First-principles data

With HSE06@PBE, we obtain for Pb<sub>2</sub>SnZrS<sub>2</sub>O<sub>4</sub> in I4/m a theoretical smallest direct gap of 1.669 eV.

Calculations on NiBi2 in C2/m (-1.6% biaxial strain in the (001) plane) with PBE yield a longest Ni bond length in the first coordination shell of 2.960 Å and an out-of-plane strain normal to (001) of 1.390 %.

With PBE, we obtain for MoRu<sub>2</sub>Al in Fm-3m a N(E) within ~0.2 eV of E<sub>F</sub> of 0.968 states/eV per atom, a mean Fermi speed of 2.399 10⁵ m/s, a polycrystalline shear modulus in the Voigt-Reuss-Hill approximation of 85.24 GPa, an E<sub>Hill</sub> of 229.1 GPa, an elastic modulus C<sub>11</sub> of 323.4 GPa and an elastic modulus C<sub>12</sub> of 205.1 GPa.

With HSE06@PBE, we obtain for WMoS<sub>4</sub> in Pm a theoretical energy band gap of 1.32 eV. In the lab, WMoS4 (alloy, P63/mmc) shows a band gap of 1.4 eV (photoluminescence at ambient conditions).

With rev-vdW-DF2, we obtain for Cd<sub>2</sub>PI in P3m1 (ε<sub>biax</sub> = -0.8% in the (0001) plane) an a of 4.358 Å, a unit-cell parameter c of 7.670 Å, a volumetric mass density of 5.039 g/cm^3, an average nearest-neighbor distance ⟨d<sub>NN</sub>⟩ of 2.614 Å, a minimum distance from P to its nearest neighbors of 2.463 Å and a longest P bond length in the first coordination shell of 2.522 Å.

Calculations on WSSe in P-3m1 (-2.4% uniaxial deformation along [1-100]) with PBE0 yield a theoretical smallest direct gap of 3.163 eV. Measurements on WSSe (alloy, P63/mmc) find an optical gap of 1.77 eV (1 layer, micro-photoluminescence peak).

With LDA, we obtain for smithsonite (zinc carbonate) in R-3c (ε<sub>biax</sub> = +1.6% in the (0001) plane) a hole effective mass (harmonic mean over directions) of 1.667 mₑ.

Calculations on Ta<sub>2</sub>S<sub>5</sub> in Pbam with PBE yield a volumetric mass density of 4.520 g/cm^3, an average nearest-neighbor distance ⟨d<sub>NN</sub>⟩ of 2.305 Å, an a of 6.178 Å, a lattice parameter b of 15.45 Å, a unit-cell parameter c of 4.021 Å and a closest interatomic contact involving tantalum of 2.264 Å.

Calculations on SnSi<sub>7</sub>C<sub>8</sub> in Pm (strained +6.75% in shear between [010] and [001]) with HSE06@PBE yield a theoretical smallest direct gap of 2.458 eV.

Calculations on AuAg<sub>2</sub>CuIn<sub>12</sub> in Pmm2 (under 2 GPa) with LDA+SOC yield a theoretical energy band gap of 0.00 eV.

With PBEsol, we obtain for TaTiN<sub>2</sub> in P-6 (ε<sub>biax</sub> = -0.75% in the (0001) plane) a N(E) within ~0.4 eV of E<sub>F</sub> of 0.341 states/eV per atom, a total energy per atom referenced to zero strain of 2.440 meV/atom and a mean biaxial stress (tension positive) of -4.808 GPa.

With PET-OMAD-S (machine-learned potential), we obtain for Hg<sub>2</sub>SSe in Cm a bulk modulus of 53 GPa.

With vdW-DF-cx, we obtain for a sheet of GeS2 (+1.5% uniaxial strain in its plane, at right angles to a shortest lattice vector) an ionization energy of 5.33 eV.

Calculations on Zr<sub>3</sub>SnO<sub>8</sub> in C2/m with PBEsol yield a theoretical smallest direct gap of 2.513 eV.

Calculations on 1T-platinum diselenide with LDA yield a N(E) within ~0.2 eV of E<sub>F</sub> of 0.224 states/eV per atom and a mean Fermi speed of 3.603 10⁵ m/s.

Calculations on NaAg2PS4 in I-42m with PET-OMat-S (machine-learned potential) (remark: without LO-TO splitting) yield a top zone-centre optical mode of 490 1/cm.